Calculated properties

According to DFT (r2SCAN), CaAgI2Br (space group C2) has a CBM effective mass of 0.32 m_e.

At the DFT (PBEsol) level, Ti4Si2CN (space group P-3m1) shows an electronic density of states near the Fermi level (within about 0.2 eV) of 0.391 states/eV per atom, a Voigt–Reuss–Hill shear modulus of 126.3 GPa, a Hill Young's modulus EH of 308.9 GPa, an elastic tensor component C11 of 316.4 GPa, an elastic tensor component C12 of 100.3 GPa and an elastic tensor component C13 of 123.7 GPa.

At the DFT (PBEsol) level, ZrHf3C4 (space group Cmmm) shows an electronic density of states near the Fermi level (within about 0.2 eV) of 0.144 states/eV per atom.

At the PET-OMAD-S (machine-learned potential) level, tetragonal yttrium niobate (under biaxial strain of +2.4% in the (001) plane) shows a strain energy per atom of 13.39 meV per atom and a direction-averaged in-plane stress σip (positive for tension) of 7.025 GPa.

According to PET-MAD-S 1.6 (machine-learned potential), TiNb₅ (space group #12) has a bulk modulus K of 119 GPa.

According to r2SCAN+D3(BJ), ordered Hf₀.₂₅Zr₀.₇₅F₂ (space group #160) has a lowest zone-center optical phonon frequency (negative if imaginary) of 138.6 cm-1.

At the HSE06+D3(BJ) level, HfZrSnSe₆ (space group #149) shows a computed direct gap Eg,dir of 0.570 eV.

According to evGW0@r2SCAN, AlBiO₃ (space group #12) (under biaxial strain of -1% in the (001) plane) has a computed direct gap Eg,dir of 4.623 eV.

According to DFT (PBEsol), Pt3In2Cu (space group P-3m1) (remark: without LO-TO splitting) has a highest-frequency Γ mode without LO–TO splitting of 233 cm-1.

According to EV93, Cd₂HgSe₂Te (space group #8) has a CBM effective mass of 0.06 m_e.

According to MS1, BaVN₂ (space group #129) has a cell volume per atom of 15.3 Å^3/atom.

According to MACE-MPA-0 (machine-learned potential), Ga₂Al₂N₃P (space group #8) has a lowest zone-center optical phonon frequency (negative if imaginary) of 127.1 cm-1.

According to PET-MAD-S 1.6 (machine-learned potential), Ti₃VAl₂N₂ (space group #156) has an elastic tensor component C44 of 135.3 GPa, a ν (Hill average) of 0.176, a longitudinal sound velocity vl (polycrystalline) of 8.073 km/s, a vt (polycrystal) of 5.062 km/s and a Debye temperature derived from elastic moduli of 711.0 K.

At the DFT (r2SCAN) level, Ga₃AlB₃N₇ (space group #160) shows a lowest zone-center optical phonon frequency (negative if imaginary) of 84.37 cm-1.

According to hybrid DFT (HSE06), CaCu2Ga3 (space group P6/mmm) has an electronic density of states near the Fermi level (within about 0.2 eV) of 0.225 states/eV per atom.

According to DFT (PBEsol), SrMgAgZn (space group #160) has a formation enthalpy of -0.19 eV/atom.

According to B3PW91, Tl₂GeCl₅Br (space group #107) has a computed E_gap of 3.30 eV.

At the DFT (PBEsol) level, SrPb₅Te₆ (space group #12) (under 3 GPa) shows a computed direct gap Eg,dir of 0.904 eV.

At the RS-DDH level, RbKS (space group #129) shows a computed direct gap Eg,dir of 4.022 eV.

At the DFT (PBEsol) level, Li₅Ni (space group #189) (remark: without LO-TO splitting) shows a highest-frequency Γ mode without LO–TO splitting of 436 cm-1.

According to DFT (LDA), ordered RhCd₀.₅Hg₁.₅ (space group #65) has a formation enthalpy of 0.03 eV/atom.

At the PET-OMat-S (machine-learned potential) level, CsErS₂ (space group #166) (under biaxial strain of +2.4% in the (0001) plane) shows a lowest zone-center optical phonon frequency (negative if imaginary) of 50.54 cm-1.

At the SOGGA level, KNa₂CuO₂ (space group #139) shows a formation enthalpy of -1.06 eV/atom.

At the DFT (PBEsol) level, B2Al4P3As3 (space group P3m1) shows a lowest zone-center optical phonon frequency (negative if imaginary) of 43.95 cm-1.

According to evGW0@r2SCAN, BaFeAsO6 (space group P312) (remark: not the ground state) has a computed E_gap of 2.91 eV.

At the Stillinger-Weber (force field) level, Hg₃ZnSeTe₃ (space group #25) (remark: without LO-TO splitting) shows a highest-frequency Γ mode without LO–TO splitting of 260 cm-1.

According to DFT (PBEsol), Ti₄SiCN₂ (space group #25) (in the Mo₄SiCN₂ lattice) has a mean nearest-neighbour distance of 2.131 Å and a Ti-site bond length averaged over the 6 nearest neighbours of 2.236 Å.

According to B3LYP, ScInAl₂N₄ (space group #160) (under biaxial strain of +1.5% in the (0001) plane) has a computed direct gap Eg,dir of 4.096 eV.

According to PET-OMat-S (machine-learned potential), BaSe₂S (space group #113) (remark: without LO-TO splitting) has a highest-frequency Γ mode without LO–TO splitting of 348 cm-1.

At the HSE06+D3(BJ) level, HfSnSe₂Te₂ (space group #164) (under uniaxial strain of -3.6% in the [0001] direction) shows a computed E_gap of 0.00 eV.

At the DFT (PBEsol) level, PtAsTe (space group #31) shows a Debye temperature derived from elastic moduli of 216.8 K.

As measured, unstrained MgSiAs2 (I-42d) has an optical gap of 1.83 eV (at an unstated temperature). At the B3PW91 level, chalcopyrite magnesium silicon arsenide (under biaxial strain of -3% in the (001) plane) shows a computed E_gap of 2.59 eV.